First-principles data

L10 MnGa(110) surface, 3.8 Å thick film by DFT (PBE) -> average nearest-neighbor distance ⟨dNN⟩ 2.648 Å, geometric slab thickness excluding atomic radii 2.131 Å, shortest interatomic distance 2.648 Å
L12 PtNi3(111) surface, 6.3 Å thick film by SevenNet-l3i5 (machine-learned potential) -> γ_surf 1.98 J m⁻²
layered LiMoO2 in R-3m, (11-20) surface, 8.3 Å film by DFT (PBEsol) -> γ_surf 1.83 J m⁻²
TaZrN, (100) film, about 8 Å thick, with Hf for the outermost Zr by DFT (PBE) -> vacuum work function 3.92 eV
Cd2P3Cl in C2/c by DFT (PBE) -> cell volume per atom 23.2 Å^3/atom [experiment: Cd2P3Cl (Cc): volume = 22.13 Å³/atom (diffraction)]
Mg2HgZnO4(010) surface in Amm2, 12.0 Å thick film by DFT (PBE) -> γ_surf 0.68 J m⁻²
Ge2Sn3 in C2/m by DFT-LDA -> density of electronic states g(E) within roughly 0.4 eV on either side of the Fermi level 0.092 states/eV per atom
ScIn2Al2GaN6 in Cm by DFT (PBE) -> hole effective mass mh* harmonically averaged over directions 0.905 m_0, Hill shear modulus 68.29 GPa, Hill Young's modulus EH 178.2 GPa, largest normal-mode wavenumber at the simulation cell's Brillouin-zone center 705.2 cm⁻¹, mixing enthalpy with respect to Cm ScIn2Ga3N6 and Cm ScIn2Al3N6 -4.921 meV/atom, polycrystalline Poisson's ratio ν (Hill average) 0.305
BaZnO2 in P3121, (10-10) surface, 17.0 Å film by DFT-LDA -> computed min. direct gap 2.087 eV
BaSrSnTiO6 in Pmm2 by RPBE (remark: doubtful: it includes the strain energy of another functional's geometry) -> E_f -2.44 eV per atom
Cs2O (cesium oxide) in R-3m, neutral Cs vacancy, 36-atom supercell by WC -> total magnetization of the cell 0.991 μB, maximum local spin moment 0.172 μB
IrPtSi2 in P21/m, (010) surface, 7.1 Å film by DFT-LDA -> density of electronic states g(E) within roughly 0.2 eV on either side of the Fermi level 0.445 states/eV per atom
Sn2GeSeTe2(11-20) surface in P3m1, 4.3 Å thick film by HSE06@PBE -> computed min. direct gap 1.615 eV
Pt4GeSi(010) surface in C2/m, 8.0 Å thick film by DFT (PBE) -> average nearest-neighbor distance ⟨dNN⟩ 2.439 Å, geometric slab thickness excluding atomic radii 6.396 Å, shortest interatomic distance 2.328 Å
Ca2Ni5Zn5 in P-3m1 by MACE-MPA-0 (machine-learned potential) -> single-crystal elastic constant C44 44.38 GPa
NbSiC2 in P3m1, N dopant on a C site (site 1 of 6), N doping level: 16.7% by DFT (PBE) (remark: doubtful) -> density of electronic states g(E) within roughly 0.4 eV on either side of the Fermi level 0.278 states/eV per atom
Ni3Ga, thin (111)-oriented layer, ~8 Å thick, outermost Ga replaced by Al by RPBE -> net spin moment 0.21 μB per atom
CsRbScTlCl6 in F-43m by rSCAN -> hole effective mass mh* harmonically averaged over directions 0.662 m_0
NbMoAl10 in R-3, Ta substituting for Mo, 1 in 4 by DFT (PBE) -> lattice parameter a 5.011 Å, c-axis length 26.54 Å, avg. dopant–NN distance (12 neighbors) 2.833 Å, per-atom volume change ΔV/V0 0.727 %
Sr2SnRuO6 in I4/m by DFT (PBEsol) -> density of electronic states g(E) within roughly 0.4 eV on either side of the Fermi level 0.366 states/eV per atom, spin polarization around the Fermi energy -83.60 %, maximum local spin moment 1.376 μB
InAlN2 in I-42d by B3LYP -> computed largest gap near EF 2.998 eV, computed E_LUMO − E_HOMO 2.998 eV [experiment: Al0.5In0.5N (alloy, wurtzite, P63mc): optical gap = 2.56 eV (film, sputtered on sapphire, degenerate n-type 10^20-10^21 cm-3, Burstein-Moss shifted)]
CdZn2Te3 in P3m1 by DFT (PBE) -> cell volume per atom 31.7 Å^3/atom
CaFe2PAs(100) surface in I4mm, 5.8 Å thick film by DFT (PBE) (remark: doubtful) -> density of electronic states g(E) within roughly 0.2 eV on either side of the Fermi level 0.976 states/eV per atom
B1 rubidium iodide, neutral I vacancy, 32-atom supercell, I-rich conditions by DFT (PBE) -> formation energy 3.62 eV